crystal & space group & system & method & remark & incompressibility [GPa] & lab value \\
\hline
Sr2TiPbO6 (strontium titanium lead oxide) & Fm-3m & - & PBE & - & 138 & - \\
CdHgSeTe & P3m1 & - & PBE & - & 39 & - \\
TiMoMn2 intermetallic & Fm-3m & - & PBE & - & 230 & - \\
Ti2WPtSi4 (titanium tungsten platinum silicide) & Pm & - & PET-OMat-S (machine-learned potential) & - & 156 & - \\
PTaO4 & Cmcm & - & r²SCAN+D3(BJ)-ATM & - & 160 & - \\
gallium antimonide & F-43m & on the lattice of InSb & r2SCAN & - & 16 & unstrained GaSb (zincblende, F-43m): bulk modulus 57 GPa \\
Bi2RuScO6 & R3 & - & MACE-MPA-0 (machine-learned potential) & - & 96 & - \\
Hf3TiC4 (hafnium titanium carbide) & Pm-3m & - & MACE-MPA-0 (machine-learned potential) & - & 268 & - \\
BGaP2 & R3m & - & PBE & - & 103 & - \\
InGaAlAs3 & P3m1 & - & GFN1-xTB (tight binding) & - & 60 & - \\
TaZrTi2O8 & Cmm2 & - & SevenNet-0 (machine-learned potential) & - & 196 & - \\
CdSe & F-43m & on the lattice of CdS & Stillinger-Weber (force field) & - & 72 & unstrained CdSe (wurtzite, P63mc): bulk modulus 53 GPa \\
Hf3Mo2CrN6 (hafnium molybdenum chromium nitride) & P3m1 & - & SevenNet-l3i5 (machine-learned potential) & not the ground state & 238 & - \\
GeSi7 & P-43m & - & GFN1-xTB (tight binding) & - & 82 & - \\
C2Ge2Si3Sn & P3m1 & - & PET-MAD-S 1.6 (machine-learned potential) & - & 105 & - \\
YScAlN3 (yttrium scandium aluminum nitride) & P3m1 & - & PET-MAD-S 1.6 (machine-learned potential) & - & 189 & - \\
AgCu2Co2 intermetallic & R3m & - & EAM (force field) & - & 132 & - \\
In5AlAs4N2 & Pmm2 & - & SevenNet-l3i5 (machine-learned potential) & - & 58 & - \\
cubic aluminum phosphide & - & - & optB86b-vdW & - & 85 & bulk modulus 95 GPa \\
wurtzite SiGe & P63mc & - & SevenNet-l3i5 (machine-learned potential) & - & 72 & - \\
AgNiCuAl intermetallic & P4mm & - & MACE-MPA-0 (machine-learned potential) & - & 114 & - \\
InSbAl2N4 & Pm & - & PET-MAD-S 1.6 (machine-learned potential) & - & 138 & - \\
Zn2Ga3AlO8 (zinc gallium aluminum oxide) & R-3m & - & MACE-MPA-0 (machine-learned potential) & - & 170 & - \\
lithium bromide & Fm-3m & on the lattice of LiCl & PBE & - & 59 & unstrained LiBr (rocksalt, Fm-3m): bulk modulus 23.8 GPa (293 K) \\